DFT results

| Compound | Space group | System | Theory | Remark | Result | expt. |
|---|---|---|---|---|---|---|
| wolframite-type NiMoO4 | P2/c | at 5 GPa | HSE | - | maximum atom-resolved spin moment 1.718 μB | NiMoO4 (C2/m) at ambient pressure: ordered moment = 1.45 μB (for Ni, 1.5 K, neutron powder diffraction) |
| KFeSe2 | C2/c | -0.75% biaxial strain in the (001) plane | AM05 | - | maximum atom-resolved spin moment 2.958 μB | unstrained KFeSe2 (C2/c): ordered moment = 3 μB (powder, for Fe, neutron diffraction) |
| CrF5 | C2/m | - | r2SCAN+D3(BJ) | - | maximum atom-resolved spin moment 1.051 μB | - |
| Rb2MnBr4 | I4/mmm, tetragonal | - | r2SCAN+rVV10 | not the ground state | maximum atom-resolved spin moment 4.605 μB | - |
| LaIrSbO6 | P312, trigonal | - | HSE | - | maximum atom-resolved spin moment 0.758 μB | - |
| H4MnBi3NS6 | R3, rhombohedral | - | HISS | - | maximum atom-resolved spin moment 4.658 μB | - |
| H4CrO2I2 | Pmna | at 2.5 GPa | PBEsol+SOC | - | maximum atom-resolved spin moment 3.600 μB; maximum absolute site-resolved orbital moment m_orb 0.007 μB | - |
| beta-O | R-3m, rhombohedral | - | LDA | - | maximum atom-resolved spin moment 0.554 μB | - |
| MnPtTe | R3m, rhombohedral | - | HSE | - | maximum atom-resolved spin moment 4.394 μB | - |
| Cs2NaVClF5 | I4mm, tetragonal | moments aligned ferromagnetically | optB88-vdW | - | maximum atom-resolved spin moment 1.820 μB | - |
| CrSiO3 | Pmma, orthorhombic | two-up, one-down spin sequence | optB86b-vdW+U | - | maximum atom-resolved spin moment 3.710 μB; magnetic energy difference ΔE vs. the FM-start calculation -36.89 meV per Cr atom | - |
| NaPuCO5 | P6_3/mmc, hexagonal | +3.6% equibiaxial strain in (11-20) | r²SCAN | - | maximum atom-resolved spin moment 2.422 μB; strain energy E_s 8.591 meV per atom; average in-plane stress (σ_xx + σ_yy)/2 (tensile > 0) 2.768 GPa | - |
| CoSnF6 | R-3, rhombohedral | - | N12 | - | maximum atom-resolved spin moment 2.650 μB | - |
| MnBO3 | R-3c | - | GGA-PBEsol | - | maximum atom-resolved spin moment 3.732 μB | - |
| Mn2FeMoO6 | R3, rhombohedral | - | r2SCAN-L | doubtful: the run may have ended in a false, metastable or unconverged electronic or spin state | maximum atom-resolved spin moment 4.163 μB | ordered moment = 3.8 μB (for Mn, 10 K, powder neutron diffraction) |
| EuPdGe3 | I4mm | - | LDA (VWN) | - | maximum atom-resolved spin moment 6.685 μB | - |
| V5S8 | C2/m, monoclinic | +1.5% (100) biaxial strain, out-of-plane dimension fixed | r²SCAN | - | maximum atom-resolved spin moment 1.982 μB; strain energy E_s 4.340 meV per atom; average in-plane stress (σ_xx + σ_yy)/2 (tensile > 0) 2.681 GPa | unstrained V5S8 (C2/m): ordered moment = 1.5 μB (for V, neutron diffraction) |
| SrVF6 | R-3m | - | GAM | - | maximum atom-resolved spin moment 1.049 μB | - |
| hexagonal Nd2O3 | - | - | r²SCAN | doubtful: the cell isn't fully relaxed | maximum atom-resolved spin moment 2.703 μB | ordered moment = 1.87 μB (trigonal A-type, ceramic, for Nd, 0.28 K, neutron powder diffraction) |
| MnSb4Se7 | C2/m, monoclinic | all spins aligned parallel | sX-LDA | - | maximum atom-resolved spin moment 4.685 μB | - |
| MnC18N5H16O4 | P-1 | +3% uniaxial strain along [001] | mBEEF | - | maximum atom-resolved spin moment 3.671 μB | - |
| Mg2MnSe3 | Imm2, orthorhombic | - | HSE | - | maximum atom-resolved spin moment 4.475 μB | - |
| LaFeO3 | Pnma, orthorhombic | - | MS-B86bl | - | maximum atom-resolved spin moment 0.926 μB | ordered moment = 3.9 μB (orthorhombic perovskite, for Fe) |
| Cd2CrAl3O8 | R-3m, rhombohedral | [11-20]–[0001] shear strain: +3.38% | r²SCAN | - | maximum atom-resolved spin moment 2.902 μB; strain energy E_s 2.305 meV per atom; shear component of the stress tensor 2.038 GPa | - |